First-principles data

MACE-MPA-0 (machine-learned potential) predicts that LiCa2AsO (P4/mmm, tetragonal) has a wavenumber of the lowest-lying optical phonon at the Brillouin zone centre (negative if imaginary) of 81.51 cm⁻¹.
PET-OMAD-S+D3(BJ) (machine-learned potential) gives InS (R-3m, rhombohedral) (remark: without LO-TO splitting) a highest-frequency Γ mode without LO–TO splitting of 300 cm⁻¹. Experimentally, InS (Pnnm) has a highest zone-centre phonon of 317.6 cm⁻¹ (single crystal, 300 K, Raman scattering).
HSE06 hybrid DFT gives Hg3BeSeTe3 (Pmm2, orthorhombic) a cell volume per atom of 30.2 Å³ per atom.
MACE-MPA-0 (machine-learned potential) predicts that Nb3Ga2 (P4/mbm, tetragonal) (remark: without LO-TO splitting) has a highest-frequency Γ mode without LO–TO splitting of 274 cm⁻¹.
DFT (PBEsol) gives Na4Cl3Br (Pm-3m) a cell volume per atom of 23.1 Å³ per atom.
DFT (PBEsol) gives GaAlBP3 (Imm2, orthorhombic) an effective mass of electrons of 0.34 mₑ.
HSE06 hybrid DFT gives SiC (Imm2) (+2.25% biaxial strain in the (010) plane) a calculated band gap Eg of 1.21 eV. When unstrained SiC (phase not stated) is measured, the band gap is 3.0 eV (indirect, at low temperature).
r2SCAN meta-GGA predicts that La2YCd (P4/mmm, tetragonal) (remark: doubtful: two programs disagree under PBEsol) has a cell volume per atom of 31.4 Å³ per atom.
HSE06 hybrid DFT gives Al2TeSe4 (I4/m, tetragonal) ((001) biaxial strain, ε∥ = +2%, ε⊥ = 0) a calculated direct gap Eg,dir of 2.649 eV.
HISS gives Ti3Ag (Pm-3n, cubic) ((001) biaxial strain, ε = -1%) a near-Fermi-level density of states (DOS, window half-width ≈ 0.2 eV) of 0.690 states/eV per atom, a total energy per atom referenced to zero strain of 1.674 meV atom⁻¹ and a direction-averaged in-plane stress σip (positive for tension) of -2.029 GPa.
PET-OMAD-S (machine-learned potential) predicts that InGaP2 (P-4m2, tetragonal) (SL with (m, n) = (3, 3)) has a Tr(κL)/3 at room temperature of 27.13 W/(m K), a κL perpendicular to c at room temperature of 30.80 W/(m K), a lattice contribution to the c-axis thermal conductivity at room temperature of 19.79 W/(m K) and an isotropic average of the lattice thermal conductivity tensor at room temperature in the absence of isotopic disorder of 27.79 W/(m K).
PET-OMat-S (machine-learned potential) predicts that CaHfN2 (P4/nmm, tetragonal) (remark: without LO-TO splitting) has a highest-frequency Γ mode without LO–TO splitting of 731 cm⁻¹.
PET-MAD-S 1.6 (machine-learned potential) gives MgCd3TeS3 (Cm) a polycrystalline shear wave velocity of 1.883 km/s and a Debye temperature ΘD from the average sound velocity of 210.8 K.
r2SCAN+D3(BJ)-ATM+SOC gives Cs2CaCl2I2 (I4/mmm, tetragonal) (-1.5% uniaxial deformation along [100]) a total energy per atom referenced to zero strain of 1.024 meV atom⁻¹ and a stress along the uniaxial loading direction (positive for tension) of -0.558 GPa.
r2SCAN+D3(BJ)-ATM gives RbCsAuBi (Ama2) a calculated direct gap Eg,dir of 1.248 eV.
SevenNet-l3i5 (machine-learned potential) predicts that Ba2Ag2S2Se (C2/m, monoclinic) ((001) biaxial strain, ε∥ = +3%, ε⊥ = 0) has a wavenumber of the lowest-lying optical phonon at the Brillouin zone centre (negative if imaginary) of 41.24 cm⁻¹.
HSE12s predicts that La2Fe2Al2C (C2/m, monoclinic) ((001) biaxial strain, ε = +1.6%) has a wavenumber of the lowest-lying optical phonon at the Brillouin zone centre (negative if imaginary) of 107.8 cm⁻¹.
PET-OMat-S+D3(BJ) (machine-learned potential) gives chalcopyrite MgGeAs2 a wavenumber of the lowest-lying optical phonon at the Brillouin zone centre (negative if imaginary) of 62.52 cm⁻¹.
DFT (PBEsol) predicts that Au2In (I4/mmm, tetragonal) has a formation energy from the elements of -0.16 eV atom⁻¹.
MS-PBEl gives MnSnS4 (P2/m, monoclinic) (remark: doubtful: it includes the strain energy of another functional's geometry) a formation energy from the elements of -0.43 eV atom⁻¹.
r2SCAN meta-GGA predicts that Li2YBiTe4 (P2/m, monoclinic) has a formation energy from the elements of -1.07 eV atom⁻¹.
r2SCAN meta-GGA predicts that Cs2CaCdBr6 (Fm-3m, cubic) has a calculated direct gap Eg,dir of 3.482 eV.
r2SCAN-L gives CsAuC2 (P4_2/mmc, tetragonal) (remark: doubtful) a hole effective mass (harmonic mean over directions) of 0.833 mₑ.
rigid-ion Morse (force field) predicts that Ba3SrO4 (Cmmm, orthorhombic) has a cell volume per atom of 19.8 Å³ per atom.